First-principles data

Within DFT-LDA, Bi at the Nb position (next to 3 C and 2 N) in Nb3VC2N2 in No. 187 (16.7% Bi-doped) (remark: doubtful) is found to have a net spin moment of the cell of 0.010 μB and a largest spin moment on one atom of 0.007 μB.
Experimentally, VFe2Al (Fm-3m) has a = 5.761 Å (L2_1). Heusler VFe2Al was studied in DFT (PBEsol), where its lattice constant a equals 5.640 Å, its density equals 7.021 g/cm³, its mean distance to the nearest neighbour equals 2.442 Å and its shortest distance between two atoms equals 2.442 Å.
Within LAK, SnSi3C4 in No. 215 is found to have a mean electron mass of 0.46 electron masses.
Within DFT (PBEsol), a slab cut parallel to the (001) plane of CoAl2 (thickness ~8 Å, Ti replacing the outermost Al atoms) is found to have a work function of 3.84 eV.
Experiment gives CdS (phase not stated) an ionisation energy of 6.7 eV (single crystal, (110) face, 1x1 surface). The (110) face of zincblende cadmium sulfide (thickness t = 10.4 Å) was studied in DFT-LDA, where its ionization potential equals 6.14 eV.
The (110) face of fluorite-type cobalt disilicide (thickness t = 9.4 Å) was studied in DFT-LDA (remark: doubtful: it includes the strain energy of another functional's geometry), where its surface energy equals 2.10 J/m².
The (010) face of Ta2NbC3 in No. 71 (thickness t = 8.9 Å) was studied in DFT-LDA (remark: doubtful), where its density of states within about 0.2 eV of the Fermi level equals 0.301 states/eV per atom.
Within DFT-LDA, a neutral O self-interstitial in CdNiO2 in No. 166 (32-atom supercell, referenced to the pure elements) (remark: doubtful: it includes the strain energy of another functional's geometry) is found to have a defect formation energy of 0.61 eV.
Experimentally, bulk BaSe (NaCl type, Fm-3m) has a smallest direct gap of 3.66 eV (single crystal, 2 K, direct gap at X point). Within HSE06@PBE, the (110) face of rocksalt barium selenide in No. 225 (thickness t = 9.4 Å) is found to have a calculated smallest direct gap of 2.888 eV.
In the lab, In2O3 (cubic bixbyite, Ia-3) shows a band gap of 2.7 eV (single crystal, photoemission). indium oxide in No. 12 was studied in HSE06@PBE, where its calculated smallest direct gap equals 2.479 eV.
Within DFT (PBEsol), the (001) surface of B20 CoSi in P213 (8.8 Å film) is found to have a mean distance to the nearest neighbour of 2.286 Å, a distance between the film's outermost nuclei of 7.280 Å and a shortest distance between two atoms of 2.265 Å.
Within PET-OMAD-S (machine-learned potential), Ti2Nb2C3N in No. 139 is found to have a volume of 10.4 Å³ per atom.
Within DFT (PBEsol), Co3NiB2 in No. 65 is found to have an energy of formation of -0.31 eV per atom.
Within DFT (PBEsol), the (110) surface of chalcopyrite BeSiAs2 in I-42d (11.3 Å film) is found to have an electron affinity of 4.83 eV.
Within PBE+D3(BJ), a sheet of Cr2MoS6 in C2/m (1 layer) is found to have a density of states within about 0.2 eV of the Fermi level of 0.570 states/eV per atom, a spin polarisation near the Fermi level of 57.09 % and a largest spin moment on one atom of 0.711 μB.
Within PET-OMAD-S (machine-learned potential), Mg substituting for In in CoCuInSb in Pmn21 (1 in 8) is found to have a substitution energy of 0.15 eV.
An ultrathin sheet of GeCrTe3 was studied in MS2, where its electron affinity equals 4.66 eV.
Within RPBE, the (10-10) face of hexagonal indium nitride (thickness t = 12.4 Å) is found to have an ionization potential of 4.98 eV.
Within PET-OMat-S (machine-learned potential), Mo at the Nb position in Tl3NbSe4 in No. 217 (sublattice concentration 1/4) is found to have a substitution energy of 1.45 eV.
When unstrained AgCrSe2 (R3m) is measured, the ordered moment is 2.55 μB (for Cr, powder neutron diffraction). silver chromium diselenide in No. 160 (+1% biaxial strain in the (0001) plane) was studied in DFT-LDA, where its largest spin moment on one atom equals 3.342 μB.
Within PBE+D4, Zn8Se3STe4 in No. 119 is found to have a mean electron mass of 0.10 electron masses.
Within DFT (PBE), the (100) face of BaNi2P2 in No. 139 (thickness t = 7.9 Å) is found to have a density of states within about 0.2 eV of the Fermi level of 0.841 states/eV per atom.
A sheet of Fe4Se3S was studied in DFT (PBE) (remark: doubtful: the cell and its end members may not have kept one structure), where its energy of mixing from FeS and FeSe as such sheets equals -3.855 meV/atom.
Within rVV10, AlBN2 in No. 156 (remark: doubtful: it includes the strain energy of another functional's geometry) is found to have an energy of formation of -1.02 eV per atom.